Calculated properties

crystal	symmetry	system	experiment	functional	remark	result
Heusler NbCo2Al	Fm-3m	-	ordered moment = 0.67 μB (for Co)	GGA-PBEsol	-	DOS within ~0.4 eV of EF 0.529 states/eV per atom; spin polarisation near the Fermi level 12.17 %; largest atomic spin magnetic moment 0.994 μB; magnetocrystalline anisotropy K per atom (K > 0 for an easy axis) 0.000 meV per atom; magneto-crystalline anisotropy energy (MAE) per volume (positive values favour an easy axis) 0.000 MJ/m³; M_orb for the most magnetic atomic species 0.034 μB
Ag2GeS3	Cmc21	Cd substituting for Ag, 8.33% Cd	-	r²SCAN	-	cell length a 11.75 Å; unit cell dimension b 7.008 Å; unit-cell edge length c 6.591 Å; avg. dopant–NN distance (4 neighbors) 2.559 Å; ΔV/V (per-atom volumes) 1.077 %
La3PAs2	Immm	(001) surface, 12.9 Å film	-	SevenNet-l3i5 (machine-learned potential)	-	γ_surf 1.0 J/m²
Ti2SbTe2	R-3m, No. 166	neutral Sb self-interstitial, cell size N_atoms = 35	-	r2SCAN+D3(BJ)	-	DOS within ~0.4 eV of EF 0.700 states/eV per atom
intermetallic CaLa3In8	R3m, No. 160	-	-	GGA-PBEsol	-	calculated band gap Eg 0.0 eV
Zr2MoSi2	P4/mbm	-	-	r²SCAN	-	DOS within ~0.4 eV of EF 0.370 states/eV per atom; Voigt–Reuss–Hill shear modulus 109.3 GPa; VRH Young's modulus 270.5 GPa; elastic constant C11 298.6 GPa; elastic constant C12 135.3 GPa; elastic constant C13 106.5 GPa
Na2PbGeSe4	Cm, No. 8	neutral Pb on the Se site (site 2 of 3), 32-atom supercell, elemental reference states	-	SG4	doubtful: it includes the strain energy of another functional's geometry	E_form 2.2 eV
NiAg3In6	P3m1	neutral In vacancy (next to 2 Ag, 6 In and 3 Ni), 30-atom cell	-	r²SCAN	-	mean radial displacement of the defect's first coordination shell (positive outward) -0.146 Å; maximum displacement of a host atom from its unrelaxed position 0.459 Å